PW91 predicts that Pd2Cu in Cmcm (at 8 GPa) has a density of states N(E) averaged over approximately E_F ± 0.2 eV of 0.884 states/eV per atom.

When unstrained CoSi (P213) is measured, the highest zone-centre phonon is 420 cm⁻¹ (single crystal, infrared reflectivity). GFN1-xTB (tight binding) gives B20 CoSi in P213 (-4.5% biaxial strain in the (001) plane, other dimensions held) (remark: without LO-TO splitting) a highest phonon wavenumber at q = 0 (without LO–TO splitting) of 537 cm-1.

B3LYP gives rhombohedral ordered PbS₀.₅Te₀.₅ in R3̄m, #166 a calculated band gap E_g of 1.4 eV.

PBEsol predicts that orthorhombic TiGeO₄ in Pmn2₁, #31 has a calculated band gap E_g of 1.6 eV.

PBE predicts that Zn2SnSe2Te in I4/mmm (remark: doubtful: it includes the strain energy of another functional's geometry) has a formation energy per atom of -0.2 eV/atom.

PBEsol predicts that rhombohedral Mo₂CoPdSi₂ in R3̄m, #166 has a ρ of 7.402 g/cm^3, an average nearest-neighbor distance of 2.407 Å, a lattice parameter a of 4.147 Å, a c-axis lattice parameter of 18.68 Å and a mean bond length between the Pd site and its 8 nearest neighbours of 2.496 Å.

PBE gives tetragonal CoAl₃ in P4/mmm, #123 (+1.2% strain applied along the [100] axis) a V/N of 14 Å³/atom.

PET-OMat-S (machine-learned potential) predicts that orthorhombic ordered YRe₂Sn₀.₅Ge₀.₅C in Amm2, #38 (remark: without LO-TO splitting) has a highest phonon wavenumber at q = 0 (without LO–TO splitting) of 882 cm-1.

WC predicts that orthorhombic BeCd₂HgTe₄ in Pmm2, #25 has a CBM effective mass of 0.07 mₑ.

Stillinger-Weber (force field) predicts that Cd4ZnS2Te3 in R3m (remark: without LO-TO splitting) has a highest phonon wavenumber at q = 0 (without LO–TO splitting) of 353 cm-1.

r2SCAN gives tetragonal Hf₂TiC₂O in I4/mmm, #139 a density of states N(E) averaged over approximately E_F ± 0.2 eV of 0.313 states/eV per atom.

PBE predicts that monoclinic ordered Ga₀.₅Al₀.₅As₀.₅Sb₀.₅ in Pm, #6 has a lattice parameter a of 6.945 Å, a b of 4.220 Å, a c-axis lattice parameter of 7.309 Å, a ρ of 4.549 g/cm^3, an average nearest-neighbor distance of 2.542 Å and a conventional-cell β of 90.01 deg.